DFT results

compound & symmetry & case & theory & result & lab value \\
\hline
triclinic TlBi$_{4}$V$_{5}$W$_{4}$O$_{32}$ & #1 & - & DFT-HSE06 & calculated min. direct gap 2.47 eV; calculated electronic band gap E$_{g}$ with SOC included 2.08 eV & - \\
triclinic Mg$_{8}$InTe$_{6}$Se$_{3}$ & #1 & - & HSEsol & calculated min. direct gap 1.38 eV; calculated electronic band gap E$_{g}$ with SOC included 1.11 eV; decomposition energy (negative if stable) 69 meV atom⁻¹ & - \\
cubic Cu$_{2}$TiO$_{3}$ & #227 & - & DFT-HSE06 & calculated min. direct gap 1.10 eV; crystallographic density D$_{x}$ 4.83 g/cm3; decomposition energy (negative if stable) 169 meV atom⁻¹ & - \\
triclinic radium nitrate & #2 & - & DFT-HSE06 & calculated min. direct gap 5.06 eV & - \\
W2TeSe3 & R3m & - & DFT-HSE06 & calculated min. direct gap 1.73 eV & - \\
monoclinic Cd$_{11}$Zn$_{4}$InNTe$_{15}$ & #8 & no spin & HSEsol & calculated min. direct gap 1.18 eV; crystallographic density D$_{x}$ 5.97 g/cm3 & - \\
rhombohedral SrTi$_{4}$(AsO$_{4}$)$_{6}$ & #148 & - & DFT-HSE06 & calculated min. direct gap 4.91 eV & - \\
triclinic Tl$_{3}$BaV$_{5}$O$_{15}$ & #2 & - & DFT-HSE06 & calculated min. direct gap 3.67 eV & - \\
B1 magnesium telluride & - & - & DFT-HSE06 & calculated min. direct gap 3.10 eV; calculated electronic band gap E$_{g}$ with SOC included 0.78 eV & MgTe (F-43m): band gap = 3.6 eV; MgTe (zincblende, F-43m): band gap = 3.4 eV (direct, low temperature) \\
triclinic Al$_{8}$OsW$_{11}$O$_{48}$ & #1 & - & r²SCAN0 & calculated min. direct gap 3.48 eV; calculated electronic band gap E$_{g}$ with SOC included 3.47 eV; crystallographic density D$_{x}$ 5.20 g/cm3; decomposition energy (negative if stable) 38 meV atom⁻¹ & - \\
YInS2 & R-3m & - & r²SCAN+rVV10 & calculated min. direct gap 2.13 eV & - \\
tetragonal ZnIn$_{2}$GeN$_{4}$ & #121 & - & DFT-HSE06 & calculated min. direct gap 1.57 eV; calculated electronic band gap E$_{g}$ with SOC included 1.56 eV & - \\
elpasolite Cs2NaLaF6 & - & - & DFT-HSE06 & calculated min. direct gap 8.97 eV; calculated electronic band gap E$_{g}$ with SOC included 8.71 eV & - \\
monoclinic Sn$_{3}$GeO$_{8}$ & #3 & - & DFT-HSE06 & calculated min. direct gap 3.17 eV; calculated electronic band gap E$_{g}$ with SOC included 3.15 eV & - \\
monoclinic Mg$_{4}$NiO$_{5}$ & #15 & - & DFT-r2SCAN & calculated min. direct gap 2.47 eV & - \\
Na2SiO3 & Cmc21 & - & DFT-HSE06 & calculated min. direct gap 6.06 eV & - \\
monoclinic Al$_{10}$Si$_{2}$O$_{19}$ & #6 & - & DFT-HSE06 & calculated min. direct gap 5.80 eV & - \\
tetragonal Ba$_{3}$ZnO$_{4}$ & #123 & - & DFT-HSE06 & calculated min. direct gap 3.31 eV & - \\
triclinic GaCrSiO$_{5}$ & #2 & - & DFT-HSE06 & calculated min. direct gap 4.96 eV & - \\
orthorhombic Ga$_{2}$TeSe & #51 & - & HSE06+D3 & calculated min. direct gap 0.94 eV; calculated electronic band gap E$_{g}$ with SOC included 0.86 eV; crystallographic density D$_{x}$ 5.46 g/cm3; decomposition energy (negative if stable) 19 meV atom⁻¹ & GaTe0.5Se0.5 (alloy, monoclinic, C2/m): band gap = 1.8 eV (nanostructure, photoluminescence) \\
rhombohedral UB$_{6}$O$_{12}$ & #148 & - & DFT-HSE06 & calculated min. direct gap 4.09 eV; calculated electronic band gap E$_{g}$ with SOC included 3.84 eV & - \\
tetragonal Li$_{2}$Zn$_{3}$SnS$_{6}$ & #113 & - & DFT-HSE06 & calculated min. direct gap 3.07 eV; calculated electronic band gap E$_{g}$ with SOC included 2.99 eV & - \\
monoclinic Ga$_{3}$AsS$_{3}$ & #8 & - & DFT-HSE06 & calculated min. direct gap 2.81 eV; calculated electronic band gap E$_{g}$ with SOC included 2.70 eV & - \\
trigonal Tl$_{2}$ReO$_{5}$ & #150 & - & DFT-HSE06 & calculated min. direct gap 3.75 eV & - \\